## NiSiC in F-43m
BLYP results
density of states N(E) averaged over approximately EF ± 0.2 eV: 0.341 states/eV per atom
average Fermi velocity: 5.171 10⁵ m/s

## Ga4TeSe3 in P3m1, +0.5% uniaxial strain along [0001]
SevenNet-0+D3(BJ) (machine-learned potential) results
volume: 26 A^3/atom

## CuCrO2 in C2/m
mBJ results
remark: doubtful
harmonic average of the effective mass of holes over crystal directions: 1.467 m₀

## zinc-blende BP in F-43m
PBE results
calculated energy gap: 1.3 eV
expt.: band gap = 2.0 eV (adamantine, 300 K)

## In2Ga2As3Sb in Cm, -4.5% biaxial strain in the (001) plane
PBEsol results
a: 13.36 Å
cell parameter along the b axis: 4.031 Å
unit cell dimension c: 7.639 Å
calculated density: 5.835 g/cm^3
mean nearest-neighbor separation: 2.487 Å
shortest center-to-vertex distance in the In coordination polyhedron: 2.583 Å

## Hf5Al2C3 in R-3m, -3.6% biaxial strain in the (0001) plane
SevenNet-0 (machine-learned potential) results
volume: 15 A^3/atom

## TiBr3, 2D sheet
HSE06 results
maximum site-projected spin moment: 0.933 Bohr magnetons

## 6H-SiC in P63mc, started as P63mc (form 1)
PBE results
calculated energy gap: 2.0 eV
expt.: band gap = 3.02 eV (6-layer polytype, an indirect gap, less the exciton's binding energy, at 4.2 K, by photoluminescence)

## Ni4GeSi in P-6m2
r²SCAN+rVV10 results
density of states N(E) averaged over approximately EF ± 0.2 eV: 0.550 states/eV per atom

## Ba2SnPbO6 in P4/mmm, -3% biaxial strain in the (100) plane, other dimensions held
PBEsol results
strain energy: 31.04 meV/atom
average in-plane stress (σxx + σyy)/2 (tensile > 0): -11.91 GPa

## Rb2CuBiCl6 in P-3m1
PBE results
remark: doubtful
harmonic average of the effective mass of holes over crystal directions: 4.508 m₀

## In2Cu in Fm-3m
PBE results
single-crystal elastic constant C44: 27.75 GPa
Poisson's ratio (Hill): 0.300
speed of sound (longitudinal, polycrystalline): 3.629 km s⁻¹
vt (polycrystal): 1.939 km s⁻¹
elastic-constant Debye temperature TD: 230.4 K